{"formula": "KTP-type rubidium titanyl phosphate", "xc": "BLYP", "length of lattice vector a [angstrom]": 13.263, "lattice parameter b [angstrom]": 6.653, "cell parameter along the c axis [angstrom]": 10.756, "experiment": "a = 12.963, b = 6.503, c = 10.562 Å (293 K, diffraction, on the paper's own axes)"}
{"formula": "monoclinic zinc diarsenide", "sg": "P21/c, No. 14", "xc": "PBE+D3", "volume per atom [Å³ per atom]": 23, "experiment": "volume = 23.29 Å³/atom (diffraction)"}
{"formula": "cubic perovskite potassium manganese fluoride", "sg": "Pm-3m, No. 221", "xc": "optB88-vdW", "G_iso [GPa]": 29.5, "tensile modulus (isotropic) [GPa]": 77.3, "isotropic Poisson's ratio": 0.311, "elastic tensor component C11 [GPa]": 120, "elastic tensor component C12 [GPa]": 42.4, "elastic tensor component C13 [GPa]": 42.4, "experiment": "shear modulus = 32.5 GPa (VRH average of elastic constants of Aleksandrov et al.), Poisson's ratio = 0.294 (perovskite, single crystal, 298 K, Hill average of single-crystal constants, ultrasonic pulse), C11 = 114.6 GPa (perovskite, single crystal, 298 K, Brillouin light scattering), C12 = 40.5 GPa (perovskite, single crystal, 298 K, Brillouin light scattering)"}
{"formula": "rutile manganese(II) fluoride", "xc": "SCAN", "spin magnetic moment of Mn [Bohr magnetons]": 4.21, "experiment": "ordered moment = 5.04 μB (for Mn, the spin part alone, by magnetic x-ray diffraction)"}
{"formula": "tetragonal Ba2Cl2Cu3O4", "sg": "I4/mmm, No. 139", "xc": "B3LYP", "theoretical minimum direct band gap [eV]": 3.04}
{"formula": "gamma-silver tungstate", "xc": "revTPSS", "volume per atom [Å³ per atom]": 15}
{"formula": "orthorhombic Se4Sn2Sr", "sg": "Fdd2, No. 43", "xc": "HSEsol", "remark": "it relaxed far from the starting structure", "volume per atom [Å³ per atom]": 30, "experiment": "volume = 28.99 Å³/atom (293 K, diffraction)"}
{"formula": "inverse spinel CuFe2O4", "sg": "Imma", "xc": "revPBE", "E_f [eV/atom]": -0.9, "experiment": "CuFe2O4 (phase not stated): formation enthalpy = -231.35 kcal/mol (298 K)"}
{"formula": "hexagonal BFe2O12P3", "sg": "P63/m, No. 176", "xc": "PBE+D3", "remark": "D3 may have made this false; in its own antiferromagnetic order", "magnetic moment [μB per atom]": 0.0}
{"formula": "Nb2C", "sg": "Pnma", "xc": "SCAN", "length of lattice vector a [angstrom]": 10.963, "lattice parameter b [angstrom]": 3.088, "cell parameter along the c axis [angstrom]": 4.964}
{"formula": "mullite-type AlBO4Pb", "xc": "r²SCAN", "volume per atom [Å³ per atom]": 12, "experiment": "volume = 11.33 Å³/atom (diffraction)"}
{"formula": "C14 Fe2Sc", "xc": "r²SCANh", "volume per atom [Å³ per atom]": 15, "experiment": "Fe2Sc (Fd-3m): volume = 14.53 Å³/atom (diffraction)"}
{"formula": "villiaumite (sodium fluoride)", "xc": "B3LYP", "Debye characteristic temperature [K]": 487, "experiment": "Debye temperature = 492 K (NaCl structure, 298 K, from elastic constants)"}
{"formula": "tiemannite (mercury selenide)", "xc": "r²SCAN+D3", "elastic tensor component C33 [GPa]": 61.4, "elastic tensor component C44 [GPa]": 20.6, "elastic tensor component C66 [GPa]": 20.6, "experiment": "C44 = 22.7 GPa (ultrasonic wave velocities)"}
{"formula": "skutterudite cobalt triarsenide", "xc": "optB86b-vdW", "theoretical electronic band gap [eV]": 0.0, "experiment": "band gap = 0.25 eV (thermal gap, approximate)"}
{"formula": "cubic europium(II,III) sulfide", "sg": "I-43d, No. 220", "xc": "vdW-DF2", "spin magnetic moment of Eu [Bohr magnetons]": 6.48}
{"formula": "wurtzite aluminum nitride", "xc": "r²SCAN+D3", "ε∞": 4.19, "experiment": "electronic permittivity = 4.6"}
{"formula": "Li2Pt3B", "sg": "P4332", "xc": "PBE+D3", "length of lattice vector a [angstrom]": 6.745, "experiment": "a = 6.755 Å"}
{"formula": "rocksalt sodium bromide", "xc": "SCAN", "longitudinal elastic wave velocity [km/s]": 3.57, "vT [km/s]": 2.12, "Debye characteristic temperature [K]": 235, "experiment": "longitudinal speed of sound = 3.33 km/s (NaCl structure, polycrystal, derived from elastic constants and density, VRH average), transverse speed of sound = 1.89 km/s (at 298 K), Debye temperature = 225 K (measured at about half the Debye temperature)"}
{"formula": "wurtzite copper hydride", "xc": "MS2", "elastic tensor component C33 [GPa]": 169, "elastic tensor component C44 [GPa]": 34.2, "elastic tensor component C66 [GPa]": 33.2}
{"formula": "Bi2ZnB2O7", "sg": "Pba2", "case": "on the r2SCAN+rVV10 structure", "xc": "r²SCAN", "remark": "of the electrons alone, at long wavelengths", "index of refraction (n)": 2.07, "refractive index anisotropy (Δn)": 0.0674}
{"formula": "perovskite holmium cobaltite", "xc": "revPBE+D3", "volume per atom [Å³ per atom]": 10, "experiment": "volume = 10.27 Å³/atom (diffraction)"}
{"formula": "NaSi3BO8", "sg": "P-1", "xc": "rev-vdW-DF2, Reuss's bound, as under hydrostatic pressure", "bulk elastic modulus [GPa]": 69, "experiment": "bulk modulus = 69 GPa (reedmergnerite, single crystal, high-pressure X-ray diffraction)"}
{"formula": "zircon-type bismuth vanadate", "xc": "r²SCAN0", "elastic tensor component C33 [GPa]": 313, "elastic tensor component C44 [GPa]": 41.3, "elastic tensor component C66 [GPa]": 10.1}